Computed values

Within PBEsol, SnPbFeTaO$_6$ (F$\bar{4}$3m, No. 216) (remark: not the ground state) is found to have a density of 8.687 g/cm3, a mean nearest-neighbor separation of 2.149 Å, a length of lattice vector a of 7.956 Å, an average distance from Pb to its 12 nearest neighbors of 2.813 Å and an average distance from Sn to its 12 nearest neighbors of 2.813 Å.

Within PBEsol, a (010)-oriented γ-YPS surface (5.4 Å film) is found to have a computed minimum direct band gap of 3.772 eV.

Within HSE06@PBE, the (010) surface of HfZrO4 (P21/m) (7.2 Å film) is found to have an E$_{vac}$ − E$_{CBM}$ of 1.66 eV.

Within PBEsol+D3, AlIn3N4 (Pm-3m) (remark: doubtful: it includes the strain energy of another functional's geometry) is found to have a mixing enthalpy with respect to Fm$\bar{3}$m AlN and Fm$\bar{3}$m InN of 174.1 meV atom⁻¹.

Within PBE+D3(BJ), a sheet of β-gallium monosulfide (3 layers) is found to have a cleavage energy E$_{cl}$ of 0.29 J/m2.

HfNb$_2$VO$_8$ (Pmmm, No. 47) was studied in PET-OMat-S (machine-learned potential) (remark: doubtful: the cell and its end members may not have kept one structure), where its mixing enthalpy with respect to Pmmm HfV$_3$O$_8$ and Pmmm HfNb$_3$O$_8$ equals -86.30 meV atom⁻¹.

NiFe (R-3m) was studied in PBE (remark: doubtful: it includes the strain energy of another functional's geometry), where its formation enthalpy equals 0.02 eV atom⁻¹.

a (100)-oriented Ga$_2$NAs surface (Pmn2$_1$, No. 31) (5.4 Å film) was studied in PBEsol+D3(BJ), where its computed minimum direct band gap equals 1.238 eV.

Zr2CS MAX phase (P63/mmc) was studied in r²SCAN, where its electronic DOS in a window of about ±0.4 eV centered on the Fermi energy equals 0.209 states/eV per atom.

Within LDA, neutral Li$_{\mathrm{i}}$ in ordered Ge$_{0.125}$Si$_{0.875}$ (R3m, No. 160) (under +1% of biaxial strain in the (0001) plane ({111} on the underlying cubic axes), 32-atom cell) is found to have a displacement d$_{max}$ of the most displaced host atom of 0.094 Å.

Within PET-OMAD-S (machine-learned potential), Cu$_{\mathrm{Li}}$ in Li$_3$Ag (P6$_3$/mmc, No. 194) (1 in 18) is found to have a substitutional energy of 0.23 eV.

Within SevenNet-0 (machine-learned potential), neutral Ga$_{\mathrm{In}}$ in InGaO$_3$ (R32, No. 155) (40-atom cell, from the pure elements) is found to have a defect formation energy of -0.65 eV.

A sheet of 3R-niobium(IV) selenide (4 layers) was studied in LDA, where its electronic DOS in a window of about ±0.2 eV centered on the Fermi energy equals 0.886 states/eV per atom.

Al$_2$ZnO$_4$ spinel was studied in PBE, where its cell volume per atom equals 9.8 Å^3/atom. Measurements on Al2ZnO4 (Fd-3m) find a volume of 9.46 Å³/atom (diffraction).

tetragonal lead(II) titanate (P4mm, No. 99) was studied in PBEsol, where its computed VBM–CBM gap equals 1.90 eV.

Within SevenNet-0 (machine-learned potential), Cd$_6$Zn$_3$HgSe$_2$Te$_8$ (C2, No. 5) is found to have a cell volume per atom of 33.0 Å^3/atom.

Within PET-OMat-S (machine-learned potential), ordered Mg$_3$Sb$_{1.5}$As$_{0.5}$ (R$\bar{3}$m, No. 166) is found to have a G$_{Hill}$ of 21.45 GPa, a VRH-averaged elastic modulus E of 54.47 GPa, a maximum zone-centre phonon frequency ω$_{max}$ of the modelled cell of 302.3 cm⁻¹, a Poisson's ratio ν$_H$ in the Hill approximation of 0.270, a polycrystalline longitudinal sound velocity of 4.436 km s⁻¹ and a transverse elastic wave velocity in the polycrystal of 2.492 km s⁻¹.

The (11-20) surface of Mg2PBr (R3m) (12.7 Å film) was studied in PET-MAD-S 1.6 (machine-learned potential), where its surface energy equals 0.44 J/m2.

P$_{\mathrm{C}}$ (next to 3 Si and 1 Sn) in SnSi$_3$C$_2$Ge$_2$ (Pm, No. 6) (12.5% P) was studied in PBEsol, where its electronic DOS in a window of about ±0.4 eV centered on the Fermi energy equals 0.114 states/eV per atom.

N substituting for O (next to 2 Ti) in Ba2TiNbO6 (Cmmm) (1 in 18) was studied in r²SCAN, where its substitutional energy equals 3.38 eV.

Within r²SCAN, cubic aluminum monophosphide is found to have a static relative permittivity of 9.5. As measured, it has a static permittivity of 9.8 (zincblende).

ordered Ba₀.₅Sr₀.₅HfO₃ (Cmmm) was studied in LDA, where its harmonic mean of the directional hole effective masses equals 1.229 m_0.

Within PBEsol, ordered Ge$_{0.5}$Si$_{0.5}$O$_2$ (Cmmm, No. 65) is found to have a length of lattice vector a of 6.084 Å, a unit-cell parameter b of 6.140 Å, a lattice constant c of 2.795 Å, a density of 5.239 g/cm3, a mean nearest-neighbor separation of 1.815 Å and a shortest nearest-neighbor distance of 1.805 Å.

Within PBE, the (11-20) surface of Al2NP (R3m) (10.3 Å film) (remark: doubtful: it includes the strain energy of another functional's geometry) is found to have a surface energy of 0.29 J/m2.